First-principles data

compound	space group	theory	remark	calculated band gap Eg [eV]	experiment
Nd4SmN4	#12	r2SCAN	4f levels left out	0.00	-
ordered Bi2Te1.5S1.5	#160	HSE06	without spin-orbit coupling	0.74	Bi2Te1.5S1.5 (alloy, R-3m): band gap 0.2 eV (ARPES at 10-80 K)
Ti4SiN2	#63	HSE06	-	0.00	-
BaBe3O4	#190	r2SCAN	-	4.80	-
Pt2PdSi	Cmcm	r2SCAN	-	0.00	-
Bi2Al4O9	#55	evGW0	-	5.09	-
AgHg2GaS4	I-42m	an optimally tuned hybrid with spin-orbit coupling	-	1.37	-
LiSbF4	#198	G0W0 with spin-orbit coupling	-	8.54	-
ordered CdTe0.5Se0.5	#122	HSE06	-	1.41	-
Ba2SiSe4	P21/m	HSE06	-	3.29	-
Ag2HgGeS4	#7	HSE06	-	1.56	-
Ag2CdGeS4	#33	HSE06	-	2.01	band gap 2.32 eV (UV/vis/NIR diffuse reflectance)
Sm2(CN2)3	#167	HSE06	4f levels left out	4.98	-
CdIn2GeN4	#121	HSE06	-	1.19	-
AgCuAl2Te4	#82	HSEsol	-	2.13	-
LaTe2	#164	vdW-DF3-opt2	-	0.00	-
V3SeCl7	P63mc	HSE06	-	2.24	-
HgCrO4	#63	HSE06	-	2.73	-
ZnB4O7	#63	HSE06	-	7.73	-
GeSiO4	I-4	HSE06	-	6.74	-
Rh4Ge5	#116	HSE06	-	0.00	-
Ti2CdC MAX phase	-	r2SCAN	-	0.00	-
KZnSb	#194	HSE06	-	1.25	-
CaCN2	R-3m	evGW0	-	6.23	-